YRh2GaPb (P4/nmm) / r2SCAN / heat of formation -0.59 eV/atom
trigonal Zr5SSe9 (P3m1, trigonal), -3% biaxial strain in the (0001) plane / rVV10 / E_strain 19.49 meV/atom / direction-averaged in-plane stress σip (positive for tension) -4.063 GPa
trigonal Hf2SnS4Se2 (P3m1, trigonal), at 1 GPa / HSE06+D3 / calculated lowest direct bandgap 2.082 eV / hole conductivity effective mass (directional harmonic mean) 0.327 m_e
orthorhombic Hf4Ru3Co (Pmmm, orthorhombic), -0.5% biaxial strain in the (001) plane / MS0 / magnetization M 0.16 μ_B/atom
tetragonal CaBaTi2O6 (P4mm, tetragonal) / PBEsol / heat of formation -3.20 eV/atom
tetragonal Sc4CoRu3C8 (I-42m, tetragonal), at 1.5 GPa / PBEsol / electronic density of states near the Fermi level (within about 0.4 eV) 0.430 states/eV per atom
orthorhombic NbCr2InB4 (Pmmm, orthorhombic), on the lattice of VCr2InB4 / HSE06 / calculated bandgap energy 0.00 eV
orthorhombic TaPd3 (Pmmn, orthorhombic) / HSE06 / calculated bandgap energy 0.00 eV
Ni7SnAl4 (P-3m1) / OFR2 (remark: doubtful: it includes the strain energy of another functional's geometry) / heat of formation -0.40 eV/atom
hexagonal HfFeSb (P63mc, hexagonal) / SCAN+rVV10 (remark: doubtful) / heat of formation -0.37 eV/atom
Ca2Al2Te5 (P-3m1), +1.6% biaxial strain in the (0001) plane, other dimensions held / rev-vdW-DF2 / E_strain 3.822 meV/atom / direction-averaged in-plane stress σip (positive for tension) 1.150 GPa
monoclinic Na3BiSe4 (C2/m, monoclinic), on the lattice of Ag3BiSe4 / PBEsol / electronic density of states near the Fermi level (within about 0.2 eV) 0.857 states/eV per atom
Ca2Cu2ZnO2S2 (I4/mmm) / HLE17 / electron band mass 0.29 m_e
tetragonal VCo4Ga3 (I4/mmm, tetragonal) / mBEEF / magnetization M 0.31 μ_B/atom
orthorhombic CSe2 (Pbcn, orthorhombic) / r2SCAN+rVV10 (remark: doubtful) / electron band mass 1.32 m_e
orthorhombic Fe3Ni (Immm, orthorhombic), at 2 GPa / SOGGA / electronic density of states near the Fermi level (within about 0.2 eV) 1.095 states/eV per atom / average Fermi velocity 2.539 10⁵ m/s / near-EF spin polarization -43.55 % / maximum local spin moment 2.535 μ_B
trigonal SrCoGaO6 (P312, trigonal), on the lattice of SrIrGaO6 / PBEsol / electronic density of states near the Fermi level (within about 0.2 eV) 0.709 states/eV per atom / near-EF spin polarization -99.98 % / maximum local spin moment 1.354 μ_B
tetragonal AuZn2Ga (P4/mmm, tetragonal) / r2SCAN / electronic density of states near the Fermi level (within about 0.2 eV) 0.266 states/eV per atom / average Fermi velocity 10.22 10⁵ m/s
TaRhCoCd (I-4m2), on the lattice of TaRhCoZn / PBEsol / electronic density of states near the Fermi level (within about 0.2 eV) 0.380 states/eV per atom / average Fermi velocity 5.125 10⁵ m/s / maximum local spin moment 0.000 μ_B
SbSeCl (P63mc) / r2SCAN+D3(BJ) / bulk modulus B0 26 GPa
β-TeO2, -1.5% biaxial strain in the (001) plane / RS-DDH / calculated bandgap energy 3.82 eV [measured: unstrained TeO2 (Pbca): optical gap 3.7 eV (optical absorption)]
trigonal SnTeSe (P-3m1, trigonal) / rev-vdW-DF2 / electronic density of states near the Fermi level (within about 0.4 eV) 0.508 states/eV per atom
cubic SrBaZrVO6 (F-43m, cubic) / TPSS (remark: doubtful: it includes the strain energy of another functional's geometry) / heat of formation -3.05 eV/atom
Co3Ag3Cu (Cm) / EAM (force field) / lowest q = 0 optical phonon frequency ν_opt (minus sign if imaginary) 62.78 1/cm
monoclinic Cs2CdSnTeSe3 (Cm, monoclinic), on the lattice of Cs2ZnSnTeSe3 / r2SCAN / electron band mass 0.55 m_e
Y5NbZn6 (Immm) / r2SCAN / mass density 6.096 g/cm3 / mean nearest-neighbor separation 2.887 angstrom / unit-cell parameter a 4.964 angstrom / lattice parameter b 6.855 angstrom / c-axis lattice parameter 14.89 angstrom / average of the 8 shortest interatomic distances from the Nb site 2.818 angstrom
cubic Hf6SnSi (Pm-3, cubic) / PBEsol / ν_VRH 0.323 / vL (polycrystal) 3.848 km/s / transverse elastic wave velocity in the polycrystal 1.967 km/s / elastic-constant Debye temperature TD 241.9 K
monoclinic ZrPtS4 (P2/m, monoclinic), +1% uniaxial strain along [001] / TASK / electron band mass 0.49 m_e
tetragonal FeCo2PtN (P4/mmm, tetragonal), at 6 GPa / r2SCAN / calculated bandgap energy 0.00 eV
tetragonal NaBaAgGeS4 (I-4, tetragonal) / SCAN+rVV10 / hole conductivity effective mass (directional harmonic mean) 1.164 m_e
MgGa2SnN4 (Pmm2) / r2SCANh (remark: doubtful: it includes the strain energy of another functional's geometry) / ΔE relative to the I-42m configuration 46.61 meV/atom
CuMnS2 (P63/mmc) / r2SCAN / electronic density of states near the Fermi level (within about 0.2 eV) 0.478 states/eV per atom / near-EF spin polarization 36.47 % / maximum local spin moment 3.406 μ_B